With LDA, we obtain for As2SSe2 in R-3m (-3% biaxial strain in the (0001) plane) a min. optical phonon freq. at Γ (imag. as negative) of 67.85 cm^-1.

With vdW-DF-cx, we obtain for La6InSn3 in Pmm2 a mean atomic volume of 32 Å³ per atom.

Experiment gives AuAgF6 (R-3) a = 5.284, c = 15.045 Å (299 K, synchrotron powder XRD). With r²SCAN, we obtain for AuAgF6 in R-3 a cell parameter a of 5.683 Å, a cell parameter along the c axis of 14.53 Å and a ρ_calc of 5.135 g/cm3.

Calculations on TaAu6Al in P4/mmm with PET-OMat-S (machine-learned potential) yield a mean atomic volume of 18 Å³ per atom.

In experiments on InSe (γ, R3m) at ambient pressure, the band gap is 1.26 eV (single crystal, 300 K, direct). Calculations on gamma-InSe (at 3 GPa) with evGW0@r²SCAN yield a calculated VBM–CBM gap of 1.4 eV.

Calculations on Si4C3Ge in P-43m (at 6 GPa) with r²SCAN (remark: without LO-TO splitting) yield a highest optical phonon frequency at Γ of 688 cm^-1.

With HSE06+D3(BJ), we obtain for Se4O9 in R-3 a calculated VBM–CBM gap of 3.1 eV.

Calculations on Cs4Cu3Ag in Pmm2 with GGA-PBEsol yield an E_f of 0.3 eV/atom.

With GGA-PBEsol, we obtain for V3TiC4 in Cmmm (remark: doubtful) an E_f of -0.6 eV/atom.

Calculations on RbLiH2I4 in I222 with optB88-vdW yield a min. optical phonon freq. at Γ (imag. as negative) of 20.71 cm^-1.

Calculations on MgBeSnPbP2As2 in P1 with r²SCAN yield an average bond length from Pb to its 4 closest atoms of 2.690 Å.

Calculations on Na3Ca3AsSb2 in P-62m with RS-DDH yield a calculated minimum direct band gap of 1.852 eV.

With rev-vdW-DF2, we obtain for NbB in P21/m a density of states N(E) averaged over approximately EF ± 0.4 eV of 0.246 states/eV per atom.

Calculations on YPdGa2Al4 in P4/mmm with GGA-PBEsol yield a density of states N(E) averaged over approximately EF ± 0.2 eV of 0.190 states/eV per atom.

With GGA-PBEsol, we obtain for Ir2ZnSi in P4/mmm a single-crystal elastic constant C33 of 272.0 GPa, a single-crystal elastic constant C44 of 92.76 GPa, a polarization-averaged intraband plasma energy of 5.917 eV, an ab-plane unscreened plasma frequency of 5.775 eV, an unscreened plasma frequency along c of 6.189 eV and a (ρλ)_avg over directions of 11.42 10⁻¹⁶ Ω m².

Calculations on YHfAu4 in P4/mmm with mBEEF yield a density of states N(E) averaged over approximately EF ± 0.2 eV of 0.268 states/eV per atom.

With GGA-PBEsol, we obtain for BaInBi in P3m1 an effective mass of electrons of 0.16 m₀.

Calculations on MoTaC2 in P63/mmc with RPA@r²SCAN yield an E_f of -0.2 eV/atom.

Calculations on monoclinic ZrO2 in P21/c (-1.2% uniaxial strain along [010]) with r²SCAN yield a strain-induced change in total energy of 1.167 meV/atom and a σ (uniaxial, tension positive) of -2.490 GPa.

With GGA-PBEsol, we obtain for Sr2Au3Sn in R-3m a calculated VBM–CBM gap of 0.0 eV.

With BLYP, we obtain for Mg2GeO4 in Fd-3m (-1.5% uniaxial strain along [001]) a min. optical phonon freq. at Γ (imag. as negative) of 189.2 cm^-1.

Calculations on Fe6AlGaSi4 in I4/mmm (+3% uniaxial strain along [001]) with r²SCAN yield a density of states N(E) averaged over approximately EF ± 0.4 eV of 0.566 states/eV per atom, a strain-induced change in total energy of 9.320 meV/atom and a σ (uniaxial, tension positive) of 9.209 GPa.

Calculations on AgSn2 in Fm-3m (+1.6% biaxial strain in the (111) plane) with HSE06 yield a density of states N(E) averaged over approximately EF ± 0.2 eV of 0.466 states/eV per atom, a Fermi velocity averaged over the Fermi surface of 10.97 10⁵ m/s and a direction-averaged in-plane stress σip (positive for tension) of 0.035 GPa.

With r²SCAN, we obtain for HfAl2Mn3 in P4/mmm (+3.6% shear strain between [100] and [001]) a total magnetic moment per atom of 1.5 μB per atom.

Calculations on In2Al2P3As in R3m with HSE06 yield a min. optical phonon freq. at Γ (imag. as negative) of 43.75 cm^-1.

With PBEsol+SOC, we obtain for BaPtCuZn in R3m a density of states N(E) averaged over approximately EF ± 0.2 eV of 0.457 states/eV per atom.

Calculations on NbMo4Si in Amm2 with r²SCAN yield a density of states N(E) averaged over approximately EF ± 0.4 eV of 0.735 states/eV per atom, a maximum zone-centre vibrational frequency of the computational cell of 308.3 cm^-1 and an E_mix (ref. Nb5Si and Mo5Si, both Cmmm) of -25.16 meV/atom.

With r²SCAN, we obtain for MnAlSn in I4mm an effective mass of electrons of 1.03 m₀.

With rVV10, we obtain for WRuN in P2/m a density of states N(E) averaged over approximately EF ± 0.2 eV of 0.519 states/eV per atom.

With PET-MAD-S 1.6 (machine-learned potential), we obtain for Sr2PtPd3 in R-3m (+1.6% biaxial strain in the (10-10) plane) a strain-induced change in total energy of 4.450 meV/atom and a direction-averaged in-plane stress σip (positive for tension) of 2.231 GPa.

As measured, ZnTe (F-43m) has a band gap of 2.26 eV. With PBE0+SOC, we obtain for ZnTe in P3m1 a calculated minimum direct band gap of 2.708 eV.

Calculations on Cu2TeBr6 in R-3 (+1.2% uniaxial strain along [1-100]) with HSE06+D3 yield a min. optical phonon freq. at Γ (imag. as negative) of 38.94 cm^-1.